Calculated properties

GaO [Immm] by r2SCAN → atomic volume 13.5 Å³ per atom
BaGa3Al4 [P4/mmm] by LDA → atomic volume 20.3 Å³ per atom
Ni3Hf5 [P4/mmm] by HSEsol+SOC → atomic volume 17.0 Å³ per atom
PdAu2Cr [P4/mmm] by HSE06 → atomic volume 16.4 Å³ per atom
NiMnLuGe2 [I-4m2] by PBEsol → atomic volume 15.4 Å³ per atom
gupeiite (Fe3Si) by r2SCAN → atomic volume 11.1 Å³ per atom [lab value: volume = 11.24 Å³/atom (diffraction)]
GeO2 [P-3m1] by rVV10 → atomic volume 11.3 Å³ per atom [lab value: GeO2 (P42/mnm): volume = 9.26 Å³/atom (diffraction)]
Au2Ni4MnMgN2 [I4/mmm], -1% biaxial strain in the (100) plane by r2SCAN (remark: not the ground state) → atomic volume 11.6 Å³ per atom
PtSn3S6Se2 [P3m1], -2.4% uniaxial strain along [11-20] by r²SCAN+D3(BJ) → atomic volume 22.6 Å³ per atom
PtTe [P63/mmc] by r²SCAN-L → atomic volume 22.3 Å³ per atom [lab value: volume = 19.93 Å³/atom (diffraction)]
InGaAs2 [R-3m] by SOGGA → atomic volume 20.3 Å³ per atom
TlLi2I3 [P-4m2], at 3 GPa by SCAN → atomic volume 30.4 Å³ per atom
Sn4Te4SSe3 [Cm] by rVV10 → atomic volume 29.1 Å³ per atom
InGa2BAs4 [Pm] by HSE06 → atomic volume 21.7 Å³ per atom
GeS2 [Pnnm] by r2SCAN → atomic volume 22.2 Å³ per atom [lab value: GeS2 (I-42d): volume = 22.88 Å³/atom (diffraction)]
AlGa3N2P2 [R3m] by PET-OMat-S (machine-learned potential) → atomic volume 16.0 Å³ per atom